First-principles data

We ran PBE+D3 on the (11-20) surface of BAlP2 (R3m, No. 160) (5.3 Å thick film) and found that its ionization potential (IP) is 4.57 eV.

When the (001) surface of B1 lead monosulfide (8.8 Å thick film) is calculated with DFT-PBE, the ionization potential (IP) is 4.49 eV. In experiments on PbS (Fm-3m), the ionisation energy is 5 eV (photoemission threshold).

We ran HSEsol on the (010) surface of Ge2SSe (Cm) (5.8 Å film) and found that its ionization potential (IP) is 5.00 eV. When Ge2SSe (alloy, Pnma) is measured, the ionisation energy is 5.6 eV (XPS).

When a 2D form of orthorhombic stannous selenide (Pnma, No. 62) (3-layer) is calculated with rVV10, the ionization potential (IP) is 4.56 eV. As measured, SnSe (orthorhombic (GeS-type, Pnma)) has an ionisation energy of 4.92 eV ((100) face, XPS secondary cut-off).